Ta2OsIr2NiZn2 (space group P-4m2) | MS0 | volume: 14.2 Å³ per atom
Au2Bi2ZrO4Se2 (space group I4/mmm) | rev-vdW-DF2 | volume: 16.7 Å³ per atom
ω-titanium, ε_[0001] = -0.5%, uniaxial | GFN1-xTB (tight binding) | volume: 18.2 Å³ per atom [lab value: unstrained Ti (P63/mmc): volume = 17.64 Å³/atom (diffraction)]
WRu6Ti5 (space group Cmmm) | r2SCAN+SOC | volume: 14.5 Å³ per atom
RuNi2Al3 (space group P-3m1) | hybrid DFT (HSE06) | volume: 12.3 Å³ per atom
CdPb2ZnO4 (space group Imm2), at 5 GPa | DFT (PBEsol) | volume: 15.6 Å³ per atom
Co2Pt3Ni3 (space group Pm) | DFT (r2SCAN) | volume: 12.6 Å³ per atom
Mg2SiGeP2As2 (space group P1), P1 order with 50% unlike pairs | hybrid DFT (HSE06) | volume: 22.6 Å³ per atom
Pt2Cu2Mn (space group R-3m) | HISS (remark: not the ground state) | volume: 14.2 Å³ per atom
ordered K0.25Rb0.75LiTe (space group P-1) | PET-OMat-S+D3(BJ) (machine-learned potential) | volume: 30.2 Å³ per atom
K2HfHF5 (space group Amm2), at 4 gigapascals | PET-OMat-S (machine-learned potential) | volume: 13.0 Å³ per atom
Cd2SnS2Te (space group I4/mmm) | DFT (PBEsol) | volume: 23.9 Å³ per atom
Hf3Si2N (space group P-3m1) | DFT (r2SCAN) (remark: doubtful: it relaxed to a cell whose proportions differ from the given one's by over 8%) | volume: 16.3 Å³ per atom
hcp nickel, -3% isotropic strain within the (10-10) plane | DFT (PBEsol) | volume: 10.1 Å³ per atom [lab value: unstrained Ni (Fm-3m): volume = 10.94 Å³/atom (293 K, diffraction)]
LaPt4ZnGa2 (space group R-3m) | DFT (r2SCAN) | volume: 17.7 Å³ per atom
ScAuP2Se6 (space group P-31c) | MACE-MPA-0+D3(BJ) (machine-learned potential) | volume: 23.2 Å³ per atom